Computed values

According to hybrid DFT (HSE06), In2Ga2Sb3As (C2, no. 5) has a volume of 30.2 Å³ per atom.

At the AK13 level, ZnGeTeO6 (P312, no. 149) shows a mean electron mass of 0.35 electron masses.

At the DFT (PBEsol) level, PbGe2 (I41/amd, no. 141) (fixed SnGe2 cell) shows a density of states within about 0.2 eV of the Fermi level of 0.153 states/eV per atom.

Measurements on In6WO12 (R-3) find a volume of 12.19 Å³/atom (diffraction). According to SevenNet-0 (machine-learned potential), In6WO12 (R-3) has a volume of 12.9 Å³ per atom.

At the DFT (r2SCAN) level, MnP-type nickel monosilicide (Pnma, no. 62) (-2% strain applied along the [100] axis) shows a density of states within about 0.2 eV of the Fermi level of 0.231 states/eV per atom, an energy relative to the unstrained cell of 2.595 meV/atom and a uniaxial stress, positive in tension of -3.512 GPa.

At the HSE12s level, BaLa2O4 (Cmcm, no. 63) (remark: without LO-TO splitting) shows a top optical phonon of 531 cm⁻¹.

According to vdW-DF3-opt2, CsBaHgSb (F-43m) has a mean electron mass of 0.18 electron masses.

At the MACE-MPA-0 (machine-learned potential) level, Sr2AgCuO4 (C2/m, no. 12) shows a volume of 15.3 Å³ per atom.

According to AM05, V2Ga (I4/mmm, no. 139) (fixed V2Al cell) has a density of states within about 0.2 eV of the Fermi level of 0.856 states/eV per atom and a mean Fermi velocity of 2.864 10⁵ m/s.

According to PET-OMat-S (machine-learned potential), ScCu2GaO4 (P-3m1, no. 164) ((0001)-plane biaxial strain: +1.5%) has a volume of 12.5 Å³ per atom.

At the DFT (PBEsol) level, YSc2Al3N6 (P-3m1, no. 164) shows an energy of formation of -1.52 eV per atom.

At the DFT (r2SCAN) level, Rb2Ag2SeTe (P-6m2, no. 187) shows a lowest optical phonon at the zone centre (negative if imaginary) of 39.42 cm⁻¹.